Simulation summary

[hybrid DFT (HSE06)] B2O2NH in Cc: volume = 6.2 Å³ per atom
[rev-vdW-DF2] As2TeSe2 in C2/m: volume = 25.7 Å³ per atom
[DFT-PBE] SrBiO2I in Cmcm: volume = 24.0 Å³ per atom [observed: volume = 22.80 Å³/atom (diffraction)]
[r2SCAN+rVV10] TiUSi in P4/nmm: formation energy = -0.37 eV per atom
[DFT (r2SCAN)] NaClF2 in P3121: formation energy = -1.74 eV per atom
[DFT-PBE] α-MoSi2 in I4/mmm: formation energy = -0.49 eV per atom [observed: formation enthalpy = -132 kJ/mol (298 K, Knudsen effusion)]
[DFT (r2SCAN)] TiMgBi2O6 in R3: density = 7.72 g/cm³, energy above competing phases = 14 meV/atom, cohesive energy = 5.05 eV/atom
[r2SCAN+rVV10] BaCs2Te2 in Ibam: density = 3.91 g/cm³, cohesive energy = 3.21 eV/atom